tetragonal AgIn2SbTe2 (I-4m2, tetragonal), (001) face by r²SCAN+rVV10 => EA (semi-local DFT) 4.60 eV, semi-local DFT ionization potential (IP) 4.83 eV
orthorhombic ordered CdSe0.8S0.2 (Cmc2_1, orthorhombic) by r²SCAN+rVV10 => ΔH_f -0.7 eV per atom
monoclinic Ba3CuGa2 (C2/c, monoclinic), (131) face by r²SCAN => electron work function 2.7 eV
trigonal Rb2NbF6 (P-3m1, trigonal) by HSE => calculated E_g^dir 2.44 eV, calculated E_g (with SOC) 2.37 eV
tetragonal AgCd2AlSe4 (I-42m, tetragonal) by a fit to the RPA's screening (on r²SCAN's bands) => inverse screening length 1.19 Å⁻¹
MnCoB (Fmmm), (010) surface by r²SCAN => surface energy γ 2.6 J m-2
triclinic Cu8Ga7RuO16 (P1, triclinic) by r²SCAN => mean atomic volume 12 A^3/atom
rhombohedral La15LuCu16O48 (R3, rhombohedral) by r²SCAN+U => ΔH_f -2.3 eV per atom
tetragonal ordered Mg0.4Hg0.6Se (I-4m2, tetragonal) by r²SCAN => ρ_calc 6.18 g/cm^3, formation energy with respect to competing phases 17 meV/atom, cohesive energy E_c 2.47 eV per atom
CdSnO3 (Pnma), neutral Cd vacancy, Cd-rich by r²SCAN => formation energy E_f 6.1 eV
rhombohedral GeSb2Se4 (R3m, rhombohedral) by r²SCAN+D4 => ρ_calc 5.74 g/cm^3, formation energy with respect to competing phases 44 meV/atom
AgCuSe2 (P21/c) by r²SCAN => net magnetization 0.0 μB per atom
hexagonal Zr2Al3C4 (P6_3/mmc, hexagonal) by GGA-PBEsol => ρ_calc 4.85 g/cm^3, formation energy with respect to competing phases -12 meV/atom, density of states at the Fermi energy 0.11 per eV per atom [expt.: Zr2Al3C4 (P63mc): density = 4.73 g/cm³ (ceramic)]
Cu2InAlSe4 (I-4) by HSE06+D3 => calculated E_g^dir 1.66 eV, calculated E_g (with SOC) 1.59 eV, ρ_calc 5.44 g/cm^3, formation energy with respect to competing phases 2 meV/atom
triclinic ordered BeSiSb0.0625As0.9375P (P1, triclinic) by r²SCANh => net magnetization 0.0 μB per atom
Ti4TaAl3 (P4/mmm) by r²SCAN (remark: metallic, and in good metals electrons carry most of the heat) => Debye velocity v_D 3.41 km/s, maximum sound velocity over all directions 6.90 km/s, slowest speed of sound in any crystal direction 1.87 km/s, polycrystalline specific acoustic impedance ρv_L 33.8 MRayl, Cahill–Watson–Pohl κ_L,min at T = 300 K 0.90 W m-1 K-1
Ba2Zn5Ge3 (P4mm) by r²SCAN+rVV10 => ΔH_f -0.4 eV per atom
cubic Sc3SnB (Pm-3m, cubic) by r²SCAN+rVV10 => ρ_calc 4.41 g/cm^3, formation energy with respect to competing phases -3 meV/atom, cohesive energy E_c 5.18 eV per atom, density of states at the Fermi energy 0.24 per eV per atom
RbAlSiO4 (Pna21) by r²SCAN => net magnetization 0.0 μB per atom
orthorhombic Sc7Sb2Te2 (Imm2, orthorhombic) by r²SCAN => mean atomic volume 24 A^3/atom
orthorhombic MoIr2 (Pnma, orthorhombic) by r²SCAN => signed spin polarisation of the current (majority +, minority −) 0.00 %, minimum directional plasma frequency 3.31 eV, maximum plasma frequency over all directions 4.44 eV, ρλ product 18.0 10⁻¹⁶ Ω m², product of bulk resistivity and mean free path along the most favourable axis 13.4 10⁻¹⁶ Ω m², worst-axis ρλ product 23.2 10⁻¹⁶ Ω m²
hexagonal Mn10Pb3Sn3 (P-62m, hexagonal), (10-12) face by r²SCAN => surface energy γ 0.6 J m-2
YAs (F-43m) by r²SCAN+rVV10 => ΔH_f -1.2 eV per atom [expt.: YAs (Fm-3m): formation enthalpy = -324 kJ/mol (298 K, thermochemical tables)]
monoclinic Pb5TeO8 (P2_1/c, monoclinic) by HSE => net magnetization 0.0 μB per atom